HSE run on Li2Ag8Be5Ge4SiS20 (C2) finished: cell volume per atom = 19 A^3/atom
r²SCAN run on NiPd3Cu2In2 (C2/m) finished: cell volume per atom = 15 A^3/atom
r²SCAN run on Pd3Be16Zn5H (R3m), spin polarisation off finished: cell volume per atom = 10 A^3/atom
r²SCAN run on ThPt3Al2 (P6/mmm) finished: cell volume per atom = 18 A^3/atom
r2SCAN+rVV10 run on NaLi3Si4O10 (C2/m) finished: cell volume per atom = 12 A^3/atom
HSE run on Ba16HgPt7O24 (P-1), no spin finished: cell volume per atom = 18 A^3/atom
GGA-PBEsol run on TaRu3C (Pm-3m) finished: cell volume per atom = 13 A^3/atom
r2SCAN+rVV10 run on 3R-MoSe2 (R3m) finished: cell volume per atom = 21 A^3/atom
r²SCAN run on GeS2 (I-42d) finished: cell volume per atom = 48 A^3/atom [experimental value: GeS2 (P21/c): volume = 25.78 Å³/atom (diffraction)]
r²SCAN run on AlSbO4 (P-42_1m) finished: cell volume per atom = 10 A^3/atom
r2SCAN+D4 run on Li2H4TeO6 (P1) finished: cell volume per atom = 8 A^3/atom
GGA-PBEsol run on SrBiO3 (P21/c) finished: cell volume per atom = 15 A^3/atom [experimental value: volume = 15.38 Å³/atom (diffraction)]
r²SCAN run on HfNb8WC8H2 (Cm) finished: cell volume per atom = 11 A^3/atom
r2SCAN+rVV10 run on Mg4CrN4Se (I-4) finished: cell volume per atom = 14 A^3/atom
HSE run on MgRu(SO4)2 (C2/m) finished: cell volume per atom = 11 A^3/atom
r2SCAN+U run on Mg4Mo2O9 (P-3c1), spin polarisation off finished: cell volume per atom = 10 A^3/atom
r²SCAN run on CeCdZr3N6 (Cmc21) finished: cell volume per atom = 13 A^3/atom
r2SCAN+rVV10 run on alpha-AgSO4 (C2/c) finished: cell volume per atom = 13 A^3/atom
r²SCAN run on Pt2Ti13N12 (R-3m) finished: cell volume per atom = 10 A^3/atom
r2SCAN+rVV10 run on LaHfTaW2MoS10 (P2_1/m) finished: cell volume per atom = 21 A^3/atom
r2SCAN+rVV10 run on KBi2 (P2_1/m) finished: cell volume per atom = 36 A^3/atom
HSE run on Cs2LiGe3As (P213) finished: cell volume per atom = 32 A^3/atom
r2SCAN+U run on Ba2CdMnO4 (P3_121) finished: cell volume per atom = 19 A^3/atom
r²SCAN run on AlRhO3 (R-3) finished: cell volume per atom = 10 A^3/atom